According to r²SCAN+rVV10, Th2MgH6 [I4/mmm] has a calculated band gap of 0.00 eV. According to r²SCAN, KNaAu3In [R3m] has a formation energy of -0.34 eV/atom. According to HSE, LaOS [Cmce] has a formation energy of -2.78 eV/atom. At the GGA-PBE level, RbVF6 [R-3m] shows a formation energy of -2.88 eV/atom. Experimentally, AlCrMnO4 (spinel, Fd-3m) has a saturation moment per atom of 0.179 μB (0 K). At the r²SCAN+U level, AlCrMnO₄ spinel [Imma] (remark: the magnetic order is undecided) shows a largest atomic moment of 4.02 μB, a magnetisation of 0.00 T and a lead of parallel spins over the best other order of -27 meV per magnetic atom. According to r²SCAN, intermetallic Nb₂CrAu₂ [I4/mmm] has a shear modulus of 46 GPa and a Young's modulus of 128 GPa. In the lab, Sr2Mn2O5 (Pbam) shows an ordered moment of 3.44 μB (for Mn, 20 K, neutron powder diffraction). At the r²SCAN+U+rVV10 level, Sr2Mn2O5 [Pbam] shows a largest atomic moment of 3.17 μB, a magnetisation of 0.00 T and a lead of parallel spins over the best other order of -52 meV per magnetic atom. According to GGA-PBE, ZrNiGa [P-62m] has a formation energy of -0.66 eV/atom. According to r²SCAN, the scandium iron silicide Sc₂FeSi₂ [C2/m] (without spin polarization) has a bulk modulus of 127 GPa. In experiments on Co2FeGe (Fm-3m), the net moment is 1.44 μB/atom. At the r²SCAN level, Heusler Co₂FeGe shows a net magnetic moment of 1.50 μB/atom. At the r²SCAN+rVV10 level, Eu₂F₃I [P6₃/mmc] shows a calculated least direct gap of 1.56 eV. At the r²SCAN level, CK₃O₈V [Cm] shows a mass that the first step gives off as O2 of 10.4 %. According to r²SCAN+U, Ag2MnF6 [P-31m] has a density of 5.19 g/cm³. At the GGA-PBE level, La2NiMnO6 [P21/c] shows a density of 6.83 g/cm³ and a cohesive energy of 6.04 eV/atom. At the r²SCAN+rVV10 level, Br₃IMo [P2/m] shows a formation energy of -0.57 eV/atom. According to r²SCAN linear response, La2Cu2O5 [Pbam] has a magnon bandwidth by linear response of 397 meV, a Curie-Weiss temperature by linear response of -250 K, a magnon speed by linear response of 178.8 km/s and a mean-field Néel temperature by linear response of 449 K. According to GGA-PBE, BeGaGeNdRu₂ [P4mm] has a volume of 17.0 Å³/atom. According to r²SCAN, RbKC2 [Pnma] has a calculated band gap of 4.12 eV. At the HSE level, CsZnGaS3 [C2221] shows a calculated band gap of 3.95 eV. At the HSE level, the barium lanthanum niobium oxide Ba₂LaNbO₆ [I4/m] shows a calculated band gap of 4.60 eV. At the r²SCAN+rVV10 level, CsO₄PPd [I4/mcm] shows a formation energy of -1.87 eV/atom. Experimentally, BaI5NbO16 (Cc) has a band gap of 3.64 eV. At the HSE level, BaI₅NbO₁₆ [Cc] shows a calculated band gap of 4.22 eV. According to r²SCAN+rVV10, the magnesium manganese telluride MgMnTe₂ [Pnnm] has a formation energy of -0.76 eV/atom. According to r²SCAN+rVV10, titanium nitride bromide [Pca2₁] (gap: HSE06, wavelength: 589, thickness: 500) has a calculated Kane energy of the transition across the least direct gap of 0.00 eV. According to r²SCAN+rVV10, the lutetium gold antimonide Lu₃Au₃Sb₄ [I4̄3d] has a density of 11.51 g/cm³, an energy above competing phases of -17 meV/atom and a cohesive energy of 4.44 eV/atom. At the HSE level, zinc phosphorus triselenide [P1̄] shows a calculated least direct gap of 2.85 eV. At the r²SCAN level, quicksilver [I4/mcm] shows a calculated least direct gap of 0.51 eV. At the r²SCAN level, the calcium nickel fluoride CaNiF₆ [R3̄] shows a density of 4.02 g/cm³ and a cohesive energy of 4.17 eV/atom. According to HSEsol, the rubidium copper indium bromide Rb₂CuInBr₆ [I4/m] has a calculated least direct gap of 1.09 eV, a density of 4.66 g/cm³ and an energy above competing phases of 35 meV/atom. At the r²SCAN level, Sc2CO [R-3m] shows a volume of 12.0 Å³/atom. According to r²SCAN, B₃BeO₁₃P₃ [P1] has a density of 2.63 g/cm³, an energy above competing phases of 83 meV/atom and a cohesive energy of 5.92 eV/atom. At the r²SCAN+U level, the sodium lithium nickel fluoride NaLiNi₂F₆ [R3] shows a density of 3.97 g/cm³ and an energy above competing phases of 28 meV/atom.